Calculated properties

YGaGe2 in P4/mmm; DFT (PBEsol); volume per atom: 19.0 Å^3/atom
Al4GeO8 in C2/m; DFT (r2SCAN); volume per atom: 9.9 Å^3/atom
SnCu in Cmcm; DFT (r2SCAN); volume per atom: 18.2 Å^3/atom; vs experiment: SnCu (P63/mmc): volume 19.33 Å³/atom (diffraction)
Na2TlPBr6 in R-3; AM05; volume per atom: 33.5 Å^3/atom